Calculations on Zn2VO4 (P4122) with r²SCAN+rVV10 yield a density of 5.57 g/cm³, an energy above competing phases of 17 meV/atom and a cohesive energy of 4.90 eV/atom. When Zn2VO4 (Fd-3m) is measured, the density is 5200 kg/m³, or 5.2 g/cm³.

Calculations on Ba4N2HBr (R-3m) with the RPA on formation and cohesion (on r²SCAN's orbitals) yield a cohesive energy by the RPA of 3.54 eV per atom and a formation energy by the RPA of -1.01 eV per atom.

Calculations on ordered Hf1.5Zr0.5C (R-3m) with r2SCAN meta-GGA yield a shear modulus of 66 GPa and a Young's modulus of 171 GPa.

Calculations on Th2S3-type Ti2O3 (Pnma) with r²SCAN+U yield a volume of 9.2 Å³ per atom. As measured, Ti2O3 (R-3c) has a volume of 10.53 Å³/atom (diffraction).

With r²SCAN+U, we obtain for FeTaO4 (I41md) a net moment of 0.00 μB per atom.

With r²SCAN+rVV10, we obtain for I3La3Si (I4132) a net moment of 0.00 μB per atom.

Calculations on In2SiTe (I-42d) with the relaxation of a second structure type (r²SCAN) yield a calculated functional's gap in the α-NaFeO2-type form of 0.00 eV.

Calculations on Hf5N5Zr (C2/m) with r2SCAN meta-GGA yield a net moment of 0.00 μB per atom.

With HSE06 hybrid DFT, we obtain for C2Ca-III (C2/m) a calculated band gap of 3.54 eV.

Calculations on the (11-20) surface of nickeline (NiAs) (P63/mmc) (no spin) with r2SCAN meta-GGA yield a work function of 4.96 eV.

With r2SCAN meta-GGA, we obtain for ordered Sr0.5Ca0.5H2 (Pnma) a net moment of 0.00 μB per atom.

With PBEsol+DMFT at 600 K with a fixed double counting, we obtain for Fe4Mo4Si7 (I4/mmm) a magnetic ions' share of the states at the poorer edge of the gap by DMFT, taken as 0 if there is no gap or a wide band sets it of 0.00 %.

Calculations on wolframite InO4Ta with evGW0 yield a calculated band gap of 5.95 eV.

Calculations on MgCr3VS8 (R3m) with r2SCAN meta-GGA yield an energy of formation of -1.07 eV per atom.

Calculations on the LiRbS(001) surface (P4/nmm) with r2SCAN meta-GGA yield a surface energy of 0.15 J/m².

With G0W0 with spin-orbit coupling, we obtain for NaLiZnTe2 (I-4m2) a calculated band gap of 2.32 eV.

With HSE06 hybrid DFT, we obtain for chalcopyrite P2SiZn a calculated least direct gap of 1.96 eV. In experiments on it, the smallest direct gap is 2.98 eV (chalcopyrite, A transition, pseudodirect material).

With r2SCAN meta-GGA, we obtain for KAl2(PO4)2F·4H2O (Pba2) an electronic permittivity by r2SCAN of 2.36.

Calculations on Mg2SbN3 (C2/m) with HSE06 hybrid DFT yield a calculated least direct gap of 3.54 eV.

With r2SCAN meta-GGA, we obtain for Na6TeO6 (P21/c) an energy of formation of -1.61 eV per atom.

With derived from diffusion Monte Carlo on cohesion (with LDA's fixed nodes) and from the RPA on formation and cohesion (on r²SCAN's orbitals), we obtain for Sr3CaO4 (Pm-3m) a shortfall of the RPA's cohesive energy of 0.15 eV per atom.

Calculations on BH4Li phase III with r2SCAN meta-GGA yield an energy of formation of -0.35 eV per atom. Experimentally, BH4Li (Pnma) has a formation enthalpy of -186.6 kJ/mol, or -0.3223 eV/atom (298 K).

Calculations on Ruddlesden-Popper Ba2O4Sn with r2SCAN meta-GGA yield a volume of 16.4 Å³ per atom. In the lab, it shows a volume of 16.17 Å³/atom (diffraction).

With HSE06, with r²SCAN's spin-orbit correction, we obtain for Ag2BeSnTe4 (I-4) (light: 520, lifetime: 1, gap: HSE06, bands: semilocal) a calculated band gap in the cell of 0.93 eV.